First-principles data

1. InGaAl2As3Sb (P1), 1 + 1 superlattice: PET-MAD-S 1.6 (machine-learned potential) bulk elastic modulus 60 GPa
2. monoclinic ordered GeS0.5Se0.5 (Cm): PET-MAD-S 1.6 (machine-learned potential) (remark: doubtful: it relaxed to a cell whose proportions differ from the given one's by over 8%) bulk elastic modulus 28 GPa
3. monoclinic Mg6SSe5 (Cm): PET-OMat-S (machine-learned potential) bulk elastic modulus 46 GPa
4. hexagonal HfTaNb2C4 (hafnium tantalum niobium carbide) (P-6m2), 1:1 superlattice: MACE-MPA-0 (machine-learned potential) bulk elastic modulus 278 GPa
5. cubic rubidium chloride (Pm-3m): RPBE bulk elastic modulus 15 GPa [experiment: bulk modulus 19.9 GPa (extrapolated to zero pressure, where this structure is unstable, at 300 K, by x-ray diffraction under compression, on a polycrystal)]
6. AgCuIn2Se2S2 (C2), 1 + 1 superlattice: PET-OMat-S (machine-learned potential) bulk elastic modulus 53 GPa
7. In6N2P2SbAs (P3m1), 1 + 1 superlattice: PET-OMat-S (machine-learned potential) bulk elastic modulus 58 GPa
8. tetragonal Fe-Co-Cu-Ni compound Fe4CoCuNi2 (P4/mmm), 1:1 superlattice: MACE-MPA-0 (machine-learned potential) bulk elastic modulus 164 GPa